Computed values

Within r2SCAN, ScNbAs2 [R3m] is found to have a volume of 19.0 Å³/atom.

Within r²SCAN+rVV10, C28H14F10N4 [P-1] is found to have a volume of 10.5 Å³/atom.

Within r2SCAN, Na2Rh2GeSe6 [C2/m] is found to have a volume of 22.4 Å³/atom.

Cs2TiF6 [Fm-3m] was studied in r2SCAN, where its volume equals 20.5 Å³/atom. In the lab, Cs2TiF6 (P-3m1) shows a volume of 18.59 Å³/atom (295 K, diffraction).

Within r²SCAN+rVV10, Y6SnSb2Te3 [C2/m] is found to have a volume of 29.5 Å³/atom.

Within r²SCAN+U, YCrWO6 [P-31c] is found to have a volume of 12.2 Å³/atom.

Ba3Zn3Bi [P63/m] was studied in r2SCAN, where its volume equals 34.9 Å³/atom.

Within r2SCAN, Mn2GeTe2F2 [P-4m2] is found to have a volume of 20.2 Å³/atom.

Within r2SCAN, V2MoMn3 [P4/mmm] is found to have a volume of 13.5 Å³/atom.

CsBaSb [P4/nmm] was studied in r²SCAN+rVV10, where its volume equals 51.6 Å³/atom.

Pb3MnBr6Cl2 [C2/m] was studied in r²SCAN+U+rVV10, where its volume equals 32.5 Å³/atom.

HfCoZn2 [Pmmn] was studied in r2SCAN, where its volume equals 14.6 Å³/atom.